Computed values

magnesium telluride (MgTe) (Fm-3m) | MS-B86bl (remark: doubtful) | hole mass (harmonic mean over directions) 0.450 m_e
TiRhAs(10-10) surface (P-62m), t_film = 11.1 Å | HSE | density of states within about 0.2 eV of the Fermi level 0.392 states/eV per atom
Bi5S8 (F-43m), neutral S vacancy (4-fold site), 26 atoms/cell | HSE | density of states within about 0.4 eV of the Fermi level 0.001 states/eV per atom
NbNiSn(1 1 0) surface (F-43m), t_film = 6.3 Å | mBEEF | density of states within about 0.2 eV of the Fermi level 0.568 states/eV per atom
TaTi4C5 (I4/m), neutral Ti vacancy, 30-atom simulation cell, with respect to the elemental phases | r2SCAN+rVV10 | formation energy 8.44 eV
PdHg (P213), (001) surface, 13.0 Å film | HSE | computed band gap 0.00 eV
Sr2WO5 (C2) | HSE | computed band gap 4.82 eV; vs measured: Sr2WO5 (Pna21): band gap 4.0 eV (powder, UV-vis diffuse reflectance)
manganese (Mn) (P63/mmc), (0001) surface, t_film = 4.0 Å | PET-MAD-S 1.6 (machine-learned potential) | surface energy 3.07 J/m²
MgZrPtPd(1 1 0) surface (F-43m), t_film = 13.7 Å | r2SCAN+D3(BJ)+SOC (remark: doubtful) | density of states within about 0.2 eV of the Fermi level 0.609 states/eV per atom
Ge2SSe (Pmn21) | rev-vdW-DF2 | shear modulus (Hill average) 20.91 GPa | Young's modulus (Hill average) 50.75 GPa | Poisson's ratio (Hill average) 0.214
Ga6Al2N5P3 (Cm), As-for-P substitution (site 3 of 3), site fraction 1/6 | PET-MAD-S 1.6 (machine-learned potential) | substitution energy 0.79 eV
Ag2TlAsS4 (I222), (010) surface, 10.1 Å film | HSE | ionization energy 5.95 eV